DFT results

| crystal | symmetry | system | method | remark | result | observed |
|---|---|---|---|---|---|---|
| Ga2AlAs2Sb | Cm | (010) slab, 8.4 Å thick film | DFT-PBE | - | conduction band minimum below the vacuum level 3.96 eV | - |
| Zr6AlSn | Pm-3 | Ge substitutional on Al (Ge_Al), substitution level 1/4 | DFT-PBEsol | - | energy of substitution -0.59 eV | - |
| AgPbSn | Fmmm | (110) slab, 9.9 Å thick film | DFT-PBEsol | doubtful | DOS within ~0.2 eV of EF 0.450 states/eV per atom | - |
| MgPt2Al | P2_1 | (001) slab, 5.0 Å thick film | DFT-PBEsol | - | vacuum work function 4.15 eV | - |
| WMo3Te8 | P-6m2 | neutral Te vacancy (site 1 of 4), 36-atom cell, from the pure elements | DFT (LDA) | doubtful: it includes the strain energy of another functional's geometry | energy of formation 2.50 eV | - |
| YMn6Sn5Ge | P-6m2 | - | DFT-PBE | - | crystallographic density Dx 8.014 g/cc; ⟨dNN⟩ 2.715 Å; unit-cell parameter a 5.424 Å; lattice parameter c 8.820 Å; average distance from Sn to its 6 nearest neighbors 2.757 Å; average distance from Ge to its 6 nearest neighbors 2.649 Å | - |
| Co2GeSi | P21 | (001) surface, 4.5 Å film | DFT-PBE | - | vacuum work function 4.58 eV | - |
| ordered WS1.5Te0.5 | Pmc2_1 | two-dimensional crystal, 2-layer slab | r2SCAN+rVV10 | - | electron effective mass m* 0.45 m0 | - |
| K3P | P63/mmc | - | PET-OMat-S (machine-learned potential) | - | ΔHf -0.23 eV/atom | - |
| ordered W0.75Mo0.25O3 | P4 | Ta substitutional on W (Ta_W) (site 3 of 3), substitution level 1/6 | DFT-PBE | - | unit-cell parameter a 5.377 Å; lattice parameter c 8.026 Å; ⟨d⟩ from the doped site to its 5 NNs 1.941 Å; per-atom volume change ΔV/V0 2.285 % | - |
| Cu2InGaO4 | P-3m1 | Zn substituting for Ga, 1 in 4 | PET-MAD-S 1.6 (machine-learned potential) | - | energy of substitution 1.14 eV | - |
| InTe | P6_3/mmc | two-dimensional crystal, 2-layer slab | hybrid DFT (HSE06) | - | computed minimum vertical band gap 1.748 eV | InTe (P63/mmc): band gap 1.8 eV (film, 2 layers, scanning tunnelling spectroscopy) |
| C | Fd-3m | (111) surface, 12.4 Å film, hydrogen-capped | DFT (r2SCAN) | - | surface energy referenced to the bulk and molecular H2 -0.953 J m-2 | - |
| BaSrF2Cl2 | Imma | Se substitutional on Cl (Se_Cl) (9-fold site), substitution level 1/8 | PBE+D3 | - | net μ_spin per cell 1 μ_B; maximum local spin moment 0.914 μ_B | - |
| ZrTiPb2 | Pmma | - | PET-MAD-S 1.6 (machine-learned potential) | doubtful | ΔHf -0.07 eV/atom | - |
| CsRbCd2Br6 | Fm-3m | - | DFT-PBEsol | - | crystallographic density Dx 4.676 g/cc; ⟨dNN⟩ 2.963 Å; unit-cell parameter a 10.94 Å; average distance from Cs to its 12 nearest neighbors 3.869 Å; average distance from Rb to its 12 nearest neighbors 3.869 Å | - |
| cubic ScN | - | (110) slab, 7.9 Å thick film | RPBE | - | DOS within ~0.2 eV of EF 0.116 states/eV per atom | - |
| NbW | Cmmm | (010) slab, 9.0 Å thick film | DFT-PBE | doubtful: it includes the strain energy of another functional's geometry | surface energy per unit area 2.60 J m-2 | - |
| In3AsSb2 | Imm2 | (010) slab, 20.3 Å thick film | DFT (r2SCAN) | - | conduction band minimum below the vacuum level 4.39 eV | - |
| InP3O9 | Cc | - | DFT (LDA) | doubtful: it includes the strain energy of another functional's geometry | ΔHf -2.32 eV/atom | - |
| ordered AlAs0.5Sb0.5 | R3m | (11-20) slab, 4.2 Å thick film | HSE06@PBE | - | computed band-gap energy 2.34 eV | - |
| InGaN2 | Pmn21 | - | HSE06@PBE | - | computed band-gap energy 1.27 eV | In0.5Ga0.5N (alloy, wurtzite, P63mc): band gap 1.75 eV (film, 295 K, optical absorption) |
| AlInGa6N8 | P1 | - | HSE03 | - | computed band-gap energy 2.71 eV | - |
| ordered Si0.5Ge0.5C | P4/mmm | - | r2SCAN+rVV10 | - | average volume per atom 9.3 Å³/atom | - |
| ordered In0.4Ga0.6P | Cm | Pb substitutional on Ga (Pb_Ga) (site 3 of 3), 11.1% Pb-doped | DFT-PBE | - | unit-cell parameter a 13.45 Å; unit-cell parameter b 4.074 Å; lattice parameter c 9.940 Å; ⟨d⟩ from the doped site to its 4 NNs 2.694 Å; per-atom volume change ΔV/V0 3.461 % | - |
| CsCl-type CsI | - | (110) slab, 6.4 Å thick film | PBE+D3(BJ) | - | computed band-gap energy 3.52 eV | bulk CsI (B2 (CsCl-type), Pm-3m): band gap 6.3 eV |
| K2SnAs2 | C2/c | Bi substitutional on Sn (Bi_Sn), substitution level 1/6 | hybrid DFT (HSE06) | doubtful | computed max. energy gap near EF 0.605 eV | - |
| LaMnSi2 | Cmcm | (001) slab, 6.0 Å thick film | r2SCAN+rVV10 | - | vacuum work function 3.53 eV | - |
| Ba2SnTiO6 | Fm-3m | neutral missing Ba atom (v_Ba), 30-atom host supercell | PBE+U | doubtful: the moment doesn't fit the electron count, so bands are partly filled on this k-mesh | net μ_spin per cell 0.929 μ_B; maximum local spin moment 0.071 μ_B | - |
| ordered Ba0.5Ca0.5 | Pm-3m | (110) slab, 16.4 Å thick film | WC | - | surface energy per unit area 0.60 J m-2 | - |
| GaAl2P3 | C222 | neutral missing Ga atom (v_Ga), 24 atoms per supercell, pure elements as reference | DFT-PBEsol | - | energy of formation 4.46 eV | - |
| GaAl3N4 | Pm | - | DFT-PBE | - | average volume per atom 10.9 Å³/atom | - |